DFT results

Crystal & Symmetry & Case & measured & Method & Remark & Result \\
\hline
AgGaHg$_2$Te$_4$ & I$\bar{4}$2m, No. 121 & (001) plane strained biaxially by -1.2% & - & PET-OMAD-S+D3(BJ) (machine-learned potential) & without LO-TO splitting & highest zone-center phonon 206 cm-1 \\
CuGa$_4$Ir & P4/mmm, No. 123 & - & - & r²SCAN & - & resistivity times mean free path, ρλ (along c) 9.645 10⁻¹⁶ Ω m² \\
AsFS$_5$ & P1, No. 1 & - & - & rVV10 & - & electron effective mass 0.78 m_e \\
HgZn2CdSSe3 & Cm & -0.75% biaxial strain in the (001) plane & - & Stillinger-Weber (force field) & - & volume 24.3 Å³/atom \\
Be3P2 & P63/mmc & - & - & GGA-PBEsol & - & volume 13.4 Å³/atom \\
Ag$_2$Se$_2$Sr & I4/mmm, No. 139 & - & - & PET-OMAD-S+D3(BJ) (machine-learned potential) & without LO-TO splitting & highest zone-center phonon 176 cm-1 \\
Hg$_2$Se$_2$SnTe & Imm2, No. 44 & - & - & r²SCAN & doubtful: it relaxed to a cell whose proportions differ from the given one's by over 8% & calculated band gap 0.16 eV \\
LuScAl2O6 & R3 & - & - & WC & doubtful & hole mass (harmonic mean over directions) 0.985 m_e \\
CSi$_7$ & Amm2, No. 38 & - & - & GFN1-xTB (tight binding) & - & density of states within about 0.2 eV of the Fermi level 0.145 states/eV per atom \\
Bi4Te4SeS & P2/m, No. 10 & - & - & LDA & - & formation energy -0.30 eV/atom \\
AgInTe$_2$ (silver indium telluride) & I$\bar{4}$2m, No. 121 & (110) plane strained biaxially by +1% & unstrained AgInTe2 (I-42d): electronic permittivity = 11.9 (298 K); unstrained AgInTe2 (chalcopyrite, I-42d): refractive index = 3.4 & GAM & doubtful & mean electronic relative permittivity 7.419; long-wavelength refractive index (mean over directions) 2.724 \\
AgAlMg & Cmcm, No. 63 & - & - & GGA-PBEsol & - & bulk modulus 72 GPa \\
AlIn$_2$N$_3$Ti$_6$ & C2/m, No. 12 & - & - & SevenNet-0 (machine-learned potential) & - & transverse speed of sound in a polycrystal 3.025 km/s; elastic Debye temperature 418.2 K \\
Ba2La2O2Se2S & C2/m & - & - & r²SCAN & - & mean electronic relative permittivity 4.873; long-wavelength refractive index (mean over directions) 2.208 \\
InSe (indium monoselenide) & C2/m, No. 12 & [001] axis strained by -4.5%, remaining dimensions unchanged & unstrained InSe (gamma (layered), R3m): highest zone-centre phonon = 227 cm⁻¹ (Raman) & HSE06+D3 & without LO-TO splitting & highest zone-center phonon 233 cm-1 \\
HfMgPtZn & F$\bar{4}$3m, No. 216 & P = 5 GPa & - & GGA-PBEsol & without LO-TO splitting & highest zone-center phonon 290 cm-1 \\